With PBE, we obtain for In₂AlP₃ (indium aluminum phosphide) (space group P-3m1) an a of 3.810 Å, a c lattice constant of 9.333 Å, a density ρ of 4.947 g/cc, a mean nearest-neighbour distance of 2.654 Å and a minimum nearest-neighbour distance of 2.571 Å. With RPBE+U, we obtain for a neutral Al monovacancy (next to 8 Al, 2 Mo and 2 Ti) in TiMoAl₆ intermetallic (space group C2/m) (24-atom host supercell) a D(E) averaged from about 0.4 eV below to about 0.4 eV above EF of 0.365 states/eV per atom. Calculations on InSc₃O₆ (indium scandium oxide) (space group R3) with PBEsol yield an elastic Debye temperature θD of 582.2 K. Calculations on a neutral Ba monovacancy (site 1 of 3) in Ba₃CdF₈ (barium cadmium fluoride) (space group Pm) (24-atom host supercell) with PW91 yield a net magnetic moment of the simulation cell (spin only) of 2 Bohr magnetons and a maximum atom-resolved spin moment of 0.300 Bohr magnetons. With PBE, we obtain for a sheet of SnHfO3 (space group R-3) (1 layer) an electron affinity (EA) of 1.8 eV. In the lab, ZrO2 (phase not stated) shows an electron affinity of 2.4 eV. Calculations on the (101) facet of zirconium(IV) oxide (space group P4₂/nmc) (5.9 Å thick) with PBEsol yield an electron affinity (EA) of 3.0 eV. Calculations on a sheet of TiSSe (space group R3m) (1 layer) with PBE+D3(BJ) yield a mean nearest-neighbour distance of 2.472 Å, a thickness t measured between outermost atomic centres of 3.127 Å and an a of 3.377 Å. With PBEsol, we obtain for the (100) facet of CaGaN (calcium gallium nitride) (space group P4/nmm) (7.1 Å thick) a mean nearest-neighbour distance of 1.991 Å, a slab thickness between the outermost nuclei of 5.209 Å and a minimum nearest-neighbour distance of 1.795 Å. Calculations on NbMo3S3Se2Te3 (space group Pm) with rev-vdW-DF2 yield a volume per atom of 22 Å³/atom. With LDA, we obtain for Ga₂TeS₂ (space group P1) (remark: doubtful: it includes the strain energy of another functional's geometry) a ΔE_mix vs. Cc Ga₂S₃ and Cc Ga₂Te₃ of 30.94 meV/atom. Calculations on a neutral H monovacancy in silver monohydride (space group P3m1) (H-rich limit, 36-atom supercell) with PET-OMat-S (machine-learned potential) yield a defect formation enthalpy ΔHf of -0.1 eV. Calculations on an isolated sheet of SnCuO₂ (tin copper oxide) (space group P4mm) (2L) with LDA yield a cleavage energy of 0.5 J/m². Calculations on the (110) facet of LaSO (space group Cmce) (13.4 Å thick) with r2SCAN yield an electron affinity (EA) of 1.6 eV. Calculations on the (001) facet of ordered Sn₀.₂₅Ge₀.₇₅ (space group C2/m) (H-passivated thin film, t = 21.5 Å) with r2SCAN yield a vacuum work function of 4.1 eV. In experiments on HfRu (Pm-3m), the formation enthalpy is -184 kJ/mol (by calorimetry). Calculations on CsCl-type HfRu with PBE yield a formation energy of -0.8 eV/atom. With PBEsol+U, we obtain for a neutral O vacancy (site 2 of 8) in HfTi3O8 (space group Pm) (24-atom cell) a calculated widest band gap in the vicinity of the Fermi level of 2.496 eV and a calculated gap between the highest occupied and lowest unoccupied levels of 0.516 eV. With PBEsol, we obtain for the (110) facet of RhCoAl₂ intermetallic (space group P4/mmm) (4.2 Å thick) a magnetization M of 0.2 Bohr magnetons per atom. Calculations on the (0001) facet of beta-trigermanium tetranitride (space group P6₃/m) (7.8 Å thick) with HSE06@PBE yield a valence band maximum below the vacuum level of 6.8 eV. With PBE, we obtain for a (111)-cut slab of Ni₃Pd intermetallic (approx. thickness 8 Å, Au instead of the outermost Ni) a D(E) averaged from about 0.2 eV below to about 0.2 eV above EF of 1.210 states/eV per atom, a spin polarization near the Fermi level of -73.76 % and a maximum atom-resolved spin moment of 0.730 Bohr magnetons. With PBEsol, we obtain for a neutral Ni antisite on the Si site (next to 2 Co, 2 Ni, 4 Si and 2 Ti) in Ti₂CoNi₃Si₆ (titanium cobalt nickel silicide) (space group Amm2) (24-atom host supercell) an average outward breathing displacement of the defect's nearest neighbours of -0.024 Å and a largest displacement of a host atom of 0.193 Å. With LDA, we obtain for the (010) facet of tungsten diphosphide (space group Cmc2₁) (11.2 Å thick) a vacuum work function of 5.1 eV. Calculations on a substitutional Sc impurity at the Ta site in L12 TaCo₃ (space group Pm-3m) (1 of 8 replaced) with PET-OMAD-S (machine-learned potential) yield a substitution energy E_sub of 0.7 eV. With PBE, we obtain for the (110) facet of Fe₂CoNiB₂ (iron cobalt nickel boride) (space group Fmm2) (3.6 Å thick) a D(E) averaged from about 0.2 eV below to about 0.2 eV above EF of 0.858 states/eV per atom, a spin polarization near the Fermi level of -48.38 % and a maximum atom-resolved spin moment of 2.613 Bohr magnetons. Calculations on the (001) facet of IrCoSi₂ (iridium cobalt silicide) (space group P2₁) (4.6 Å thick) with PBE (remark: doubtful: the k-mesh, or the interpolation on it, may be too coarse) yield a vacuum work function of 4.8 eV. With RPBE, we obtain for C substituting for B (site 2 of 3) in MoB2 (space group P63/mmc) (3.12% C) a D(E) averaged from about 0.4 eV below to about 0.4 eV above EF of 0.314 states/eV per atom. With PBE, we obtain for the (100) facet of NbWSi₄ (niobium tungsten silicide) (space group C2/m) (4.0 Å thick) a vacuum work function of 4.4 eV. Calculations on the (100) facet of Cd₂ZnS₃ (cadmium zinc sulfide) (space group C2) (6.0 Å thick) with revPBE (remark: doubtful: it includes the strain energy of another functional's geometry) yield a specific surface energy of 0.4 J/m². With r2SCAN, we obtain for Ga₂Al₂GeO₈ (space group C2/m) a directionally averaged hole effective mass (harmonic mean) of 2.936 m0. Calculations on ordered Sn₀.₆Si₀.₄ (space group Cm) with r2SCAN yield an a of 7.469 Å, a length of lattice vector b of 4.354 Å, a c lattice constant of 17.81 Å, a density ρ of 4.772 g/cc, a mean nearest-neighbour distance of 2.571 Å and an average distance from Si to its 4 nearest neighbors of 2.593 Å. With PBEsol, we obtain for the (001) surface of pyrite FeS2 (space group Pa-3) (8.0 Å film) (remark: doubtful) a specific surface energy of 1.4 J/m². With PBEsol, we obtain for a substitutional C impurity at the N site (site 1 of 3) in ordered Hf₀.₂Zr₀.₈N (space group C2/m) (1 of 15 replaced) an a of 5.567 Å, a length of lattice vector b of 3.216 Å, a c lattice constant of 13.29 Å, a mean dopant–neighbour distance over the 6 closest atoms of 2.270 Å and a per-atom volume change ΔV/V0 of 0.544 %. With PBEsol, we obtain for a substitutional N impurity at the O site in rhombohedral barium metatitanate (space group R3m) (4.76% N-doped) an a of 5.655 Å, a c lattice constant of 6.953 Å, a mean distance between the dopant and the closest atom of 1.978 Å and a per-atom volume change ΔV/V0 of 0.600 %.